Simulation summary

1. HfSSe (C2/m): optB88-vdW volume 23.8 Å3/atom
2. SnTe (F-43m): r²SCAN volume 46.1 Å3/atom [experiment: SnTe (Fm-3m): volume 31.45 Å³/atom (diffraction)]
3. Ba₃O₉Ti₂Zr (Cmm2), +1.6% (100) biaxial strain: rigid-ion Morse (force field) (remark: doubtful) volume 13.8 Å3/atom
4. VHfSSe3 (P3m1), -1% uniaxial strain along [11-20]: PBE+D3(BJ) volume 20.9 Å3/atom
5. Mo₂Se₈TaW (Pmm2), +1.5% (010) biaxial strain: GFN1-xTB (tight binding) volume 19.6 Å3/atom
6. As₂Ga₄NP (I4̄), +1% (001) biaxial strain: GFN1-xTB (tight binding) volume 20.5 Å3/atom
7. Co₂CuNi (P4/mmm): EAM (force field) volume 11.2 Å3/atom
8. CdHg2S3 (C222): MACE-MPA-0 (machine-learned potential) volume 26.9 Å3/atom
9. AlAs₄BGa₂ (Pm): PET-OMat-S (machine-learned potential) volume 21.0 Å3/atom
10. TiSiC2 (P3m1): GGA-PBE volume 11.9 Å3/atom
11. rh-In₂O₃, -1% (0001) biaxial strain: GGA-PBE volume 13.1 Å3/atom [experiment: unstrained In2O3 (R-3c): volume 12.61 Å³/atom (diffraction)]
12. melilite-type CoK₂O₇V₂: PBE+U volume 17.5 Å3/atom
13. C₂Cr₃Fe₃Ni₂ (P4̄m2): GGA-PBEsol (remark: doubtful) volume 10.4 Å3/atom
14. GeSi₁₁ (P4̄m2), +3.6% (001) biaxial strain: revPBE volume 22.0 Å3/atom
15. Hg₂La (P6/mmm): GGA-PBE volume 27.1 Å3/atom [experiment: volume 25.83 Å³/atom (diffraction)]
16. K2PdF4 (I4/mmm), -1% biaxial strain in the (001) plane: GGA-PBE volume 17.7 Å3/atom